Calculated properties

Q: What does PET-OMat-S (machine-learned potential) give for Ti3Pt3GeSi2 in No. 44?
A: The lowest q = 0 optical phonon frequency ν_opt (minus sign if imaginary) is 95.09 cm⁻¹, the mean phonon thermal conductivity κ_ph at a temperature of 300 K is 19.01 W/mK and the direction-averaged lattice contribution to the thermal conductivity at 300 K with every element isotopically pure is 19.41 W/mK.

Q: What does r2SCAN+D3(BJ) give for LiYI4 in No. 12 (remark: doubtful)?
A: The hole eff. mass (directional harmonic avg.) is 1.029 m_0.

Task: estimate the PBEsol result for KCdTlCl6 in No. 149 (remark: doubtful: two programs disagree under PBEsol).
Answer: hole eff. mass (directional harmonic avg.) 4.995 m_0

Task: estimate the PBEsol result for HfTiW in No. 74.
Answer: v_L (polycrystal) 4.112 km/s, transverse elastic wave velocity in the polycrystal 1.713 km/s and θ_D from elastic constants 221.1 K

Task: estimate the PET-OMat-S (machine-learned potential) result for K2NiF4-type Ba2SnO4 (+0.8% biaxial strain in the (001) plane).
Answer: volume per atom 17.3 Å³ per atom
In experiments on unstrained Ba2SnO4 (I4/mmm), the volume is 16.17 Å³/atom (diffraction).

Task: estimate the r²SCAN result for In4AlN2Sb3 in No. 160.
Answer: ΔE_f 0.08 eV per atom

Q: What does r²SCAN give for NaAlSnTe2Se2 in No. 5?
A: The maximum zone-centre phonon frequency ω_max of the modelled cell is 374.3 cm⁻¹ and the E_mix (ref. NaAlSnSe4 and NaAlSnTe4, both I-4) is -0.953 meV atom⁻¹.

Q: What does r2SCAN0 give for Hf2TiS3Se3 in P3m1?
A: The theoretical energy gap is 1.81 eV.

Task: estimate the BLYP result for BaLaZn2In2 in No. 164.
Answer: volume per atom 30.9 Å³ per atom

Q: What does PBEsol give for PdAgO2 in No. 53?
A: The DOS near E_F (about ±0.2 eV) is 0.534 states/eV per atom.

Task: estimate the r²SCAN result for YCO3F in No. 189.
Answer: ΔE_f -2.90 eV per atom

Q: What does SCAN give for RbIrS2 in R-3m (on the lattice of CsIrS2)?
A: The theoretical smallest direct gap is 1.621 eV.

Task: estimate the PBEsol result for Ba3Sc2ZrS9 in No. 164.
Answer: C33 92.35 GPa, C44 43.25 GPa, maximum zone-centre phonon frequency ω_max of the modelled cell 423.8 cm⁻¹, ν_VRH 0.314, v_L (polycrystal) 5.145 km/s and transverse elastic wave velocity in the polycrystal 2.678 km/s

Task: estimate the PBEsol result for NaScBi2O6 in No. 146 (-1.5% biaxial strain in the (0001) plane) (remark: doubtful).
Answer: relative permittivity ε_r (electronic contribution, averaged over directions) 6.617 and orientationally averaged refractive index in the long-wavelength limit 2.572

Task: estimate the PBEsol result for antifluorite Li2Te in No. 225 (-1% biaxial strain in the (001) plane) (remark: without LO-TO splitting).
Answer: ω_max(Γ) 314 cm⁻¹

Task: estimate the PET-OMAD-S+D3(BJ) (machine-learned potential) result for Na3AlAsP in No. 12 (remark: doubtful: it relaxed to a cell whose proportions differ from the given one's by over 8%).
Answer: volume per atom 21.1 Å³ per atom

Task: estimate the MS-PBEl result for CaIn2SnO6 in R3.
Answer: effective mass of electrons 0.25 m_0

Q: What does vdW-DF2 give for ordered Si0.5Ge2.5N4 in No. 9?
A: The theoretical energy gap is 2.71 eV.

Task: estimate the rVV10 result for 1T-PtS2.
Answer: volume per atom 19.1 Å³ per atom
Experiment gives it a volume of 18.26 Å³/atom (diffraction).

Q: What does LDA give for CdO in No. 160 (remark: doubtful: it includes the strain energy of another functional's geometry)?
A: The energy relative to zinc blende is -7.05 meV atom⁻¹.

Q: What does PBEsol give for Mn2CuMoO6 in No. 146 (remark: without LO-TO splitting)?
A: The ω_max(Γ) is 590 cm⁻¹.

Task: estimate the LDA result for La3AlS in No. 221.
Answer: DOS near E_F (about ±0.2 eV) 0.639 states/eV per atom, modulus of rigidity (Hill average) 27.87 GPa, Young's modulus (Voigt–Reuss–Hill average) 72.40 GPa, C11 154.2 GPa, C12 13.00 GPa and C44 13.20 GPa

Task: estimate the EAM (force field) result for Mo2PtNi in No. 25.
Answer: compression modulus 132 GPa

Q: What does PBEsol give for CdZnGe2P4 in No. 82?
A: The ΔE_f is -0.15 eV per atom.

Task: estimate the PET-OMAD-S (machine-learned potential) result for Hf3Ga in No. 223.
Answer: volume per atom 19.6 Å³ per atom

Q: What does HSE06 give for Ga5AlP4As2 in No. 156 (remark: doubtful: it includes the strain energy of another functional's geometry)?
A: The ΔE_f is -0.34 eV per atom.

Q: What does bond-order (force field) give for ordered CdSe0.6Te0.4 in No. 44 (-1.6% biaxial strain in the (010) plane)?
A: The volume per atom is 29.4 Å³ per atom.

Q: What does PBEsol give for hexagonal TiB2 (-1.5% uniaxial strain along [11-20]) (remark: without LO-TO splitting)?
A: The ω_max(Γ) is 946 cm⁻¹.

Task: estimate the r²SCAN result for Zn2Sn in No. 225.
Answer: ΔE_f 0.16 eV per atom

Q: What does PET-OMAD-S (machine-learned potential) give for Rb2MgZnSTe2 in No. 8?
A: The lowest q = 0 optical phonon frequency ν_opt (minus sign if imaginary) is 46.45 cm⁻¹.

Task: estimate the PBEsol result for Au3Cu in No. 139 (+1.2% biaxial strain in the (100) plane).
Answer: volume per atom 15.7 Å³ per atom
In the lab, unstrained Au3Cu (Pm-3m) shows a volume of 15.58 Å³/atom (diffraction).

Q: What does SevenNet-0+D3(BJ) (machine-learned potential) give for monoclinic Y2O3 in No. 12 (+2.25% uniaxial strain along [100])?
A: The volume per atom is 14.0 Å³ per atom.
In experiments on unstrained Y2O3 (Ia-3), the volume is 14.91 Å³/atom (diffraction).